BEEF-vdW predicts that MgZnSeS [No. 9] has an E<sub>f</sub> of -1.09 eV/atom.
PET-OMAD-S (machine-learned potential) predicts that TiSiO<sub>4</sub> [No. 65] (remark: without LO-TO splitting) has a top zone-centre optical mode of 840 cm⁻¹.
PET-OMAD-S (machine-learned potential) predicts that Ti3Ru2Ir [P4/mmm] has an elastic tensor component C<sub>44</sub> of 92.19 GPa, a Poisson's ratio (Voigt–Reuss–Hill average) of 0.323, a speed of sound (longitudinal, polycrystalline) of 5.581 km/s, a v<sub>t</sub> (polycrystal) of 2.854 km/s and a Debye temperature Θ<sub>D</sub> from the average sound velocity of 392.4 K.
PET-MAD-S 1.6 (machine-learned potential) predicts that NaGaAs [No. 12] (+1.12% shear deformation between [001] and [010]) has an E<sub>strain</sub> of 0.124 meV/atom and a shearing stress of 0.149 GPa.
HSE06 gives ScTa3 [P63/mmc] a computed energy gap of 0.00 eV.
r2SCAN gives RbKBr<sub>2</sub> [No. 225] a cell length a of 8.116 angstrom, a mass per unit volume of 3.533 g cm⁻³ and a nearest-neighbor distance averaged over all atoms of 3.514 angstrom.
PET-OMat-S+D3(BJ) (machine-learned potential) gives 1T-SnSe<sub>2</sub> (+4.5% [11-20] uniaxial strain) (remark: doubtful: it relaxed to a cell whose proportions differ from the given one's by over 8%) a min. optical phonon freq. at Γ (imag. as negative) of 127.8 cm⁻¹, an orientation-averaged phonon thermal conductivity at room temperature of 4.537 W/m·K, an in-plane (⊥ c) lattice thermal conductivity at room temperature of 6.194 W/m·K, a lattice thermal conductivity parallel to c (300 K) of 1.222 W/m·K and a Tr(κ<sub>L</sub>)/3 at room temperature with zero isotopic mass variance of 4.621 W/m·K. When unstrained SnSe2 (P-3m1) is measured, the thermal conductivity is 0.9 W/(m K) (single crystal, along c, 300 K, laser flash) and the thermal conductivity is 6.9 W/(m K) (single crystal, in the basal plane, 300 K, laser flash).
PBEsol predicts that cotunnite-type CdF<sub>2</sub> has a volume per atom of 12.0 Å³/atom. In the lab, CdF2 (Fm-3m) shows a volume of 13.03 Å³/atom (diffraction).